First-principles data

| Compound | Symmetry | Method | Average volume per atom [Å³/atom] | observed |
|---|---|---|---|---|
| Al6As2PSb3 | P31m, #157 | PBE | 26.4 | - |
| B3NbV2 | P-3m1, #164 | MACE-MPA-0 (machine-learned potential) | 10.7 | - |
| Pb4TeS3 | Pm-3m | r2SCAN | 29.0 | - |
| luzonite Al0.25Ga0.75As | - | PBEsol+D3(BJ) | 22.6 | - |
| Co2NiSi6 | I4/mmm, #139 | PBE | 12.9 | - |
| AlGaInLuO6 | Cm, #8 | SevenNet-0 (machine-learned potential) | 12.0 | - |
| B1 lead monosulfide | - | PBEsol | 25.7 | volume = 25.86 Å³/atom (120 K, diffraction) |
| HgMg2SeTe3Zn | Aem2, #39 | MACE-MPA-0 (machine-learned potential) | 32.2 | - |
| N3NbTa2 | P-62m, #189 | PBEsol | 11.2 | - |
| KO12P3Sn4 | R3c, #161 | MACE-MPA-0 (machine-learned potential) | 18.4 | volume = 16.74 Å³/atom (293 K, diffraction) |
| Si2WZr | Pmc21, #26 | r2SCAN | 15.7 | - |
| rock-salt calcium monoselenide | - | PBEsol | 25.2 | - |
| As3Ga2In4P3 | Cm, #8 | LDA | 24.4 | - |
| AlB2-type scandium diboride | - | PBEsol | 9.8 | volume = 10.08 Å³/atom (diffraction) |
| As4Nb2P3SbTa2 | Cm, #8 | PET-OMat-S (machine-learned potential) | 18.2 | - |
| YSc | P-6m2 | PBEsol | 27.4 | - |